Computed values

| compound | space group | case | method | remark | average volume per atom [A^3/atom] | observed |
|---|---|---|---|---|---|---|
| Li2TiN2 | P-3m1 | - | SevenNet-0 (machine-learned potential) | - | 9 | - |
| Fe2CoPd3 | P2/m | - | EAM (force field) | - | 13 | - |
| rock-salt tantalum monocarbide | Fm-3m | uniaxial [110] strain of +0.8% | MACE-MPA-0 (machine-learned potential) | - | 11 | unstrained TaC (Fm-3m): volume = 11.04 Å³/atom (diffraction) |
| SrPtSn2Ge | I4mm | - | HISS | - | 24 | - |
| ScAlSb2 | P6_3mc | - | r2SCAN+D3(BJ) | - | 28 | - |
| Sc2NiC4 | Ibam | - | PBEsol | - | 11 | - |
| Ba2Ir2Al7In | P2/m | - | r2SCAN | - | 22 | - |
| Cd6Au | R-3 | - | HSE06 | - | 21 | - |
| Zr8OsRu | P-1 | uniaxial [001] strain of -1.6% | PET-OMat-S (machine-learned potential) | - | 21 | - |
| Cs3Ag3As2 | R-3m | - | r2SCAN | - | 33 | - |
| LaMoN3 | P2_1/m | biaxially strained by -2% in the (001) plane | GAM | - | 17 | - |
| ZrIr2SiGe | I4mm | -4.5% uniaxial strain along [001] | r2SCAN | - | 16 | - |
| MoPd7 | I4/mmm | biaxially strained by -0.75% in the (100) plane | GFN1-xTB (tight binding) | - | 16 | - |
| Cu2ZnO4 | I41/a | +1.2% biaxial strain in the (001) plane | r2SCAN | - | 10 | - |
| Cs2LiYI6 | Fm-3m | uniaxial [110] strain of +2% | HSE06 | - | 44 | - |
| AgCuSnTe3 | P21/m | - | PET-OMAD-S (machine-learned potential) | - | 25 | - |
| Nb3Ag2 | P6_3/mmc | - | PBEsol | - | 20 | - |
| Ti2PtTe6 | C2/m | at a pressure of 6 GPa | r2SCAN+rVV10 | - | 25 | - |
| Nb2Co2Al | Immm | - | vdW-DF3-opt1 | - | 14 | - |
| Ir3RuS8 | R-3 | - | PBEsol | - | 15 | - |
| Fe3Ni5 | P4/mmm | at a pressure of 9 GPa | PBEsol | - | 10 | - |
| Al5Ga2P6As | R3m | - | GFN1-xTB (tight binding) | - | 22 | - |
| C15 ZrCo2 | Fd-3m | biaxially strained by +0.5% in the (001) plane | PBEsol | - | 13 | unstrained ZrCo2 (Fd-3m): volume = 13.89 Å³/atom (diffraction) |
| CdScAlS2Te2 | C2 | - | PET-OMat-S (machine-learned potential) | - | 31 | - |
| manganese aluminum boride MAB phase | - | parallel spins | LDA | doubtful | 9 | Mn2AlB2 (Cmmm): volume = 9.35 Å³/atom (diffraction) |
| MnPtSe3S | Pm | parallel spins | rev-vdW-DF2 | - | 20 | - |
| La2Ga2In2O | I4/mmm | - | HSE06 | - | 25 | - |
| LiRhSe2 | P-3m1 | at a pressure of 16 GPa | HSE06 | - | 15 | - |
| Ag2ZnGeSe2Te2 | C2 | - | PBEsol | - | 27 | - |
| La4In2O | I4/mmm | - | r2SCAN | - | 30 | - |
| Si (silicon) | C2/m | - | r2SCAN | - | 21 | Si (Fd-3m): volume = 20.02 Å³/atom (298 K, diffraction) |
| FeNi12Ag3 | P4/mmm | - | PET-OMat-S (machine-learned potential) | - | 12 | - |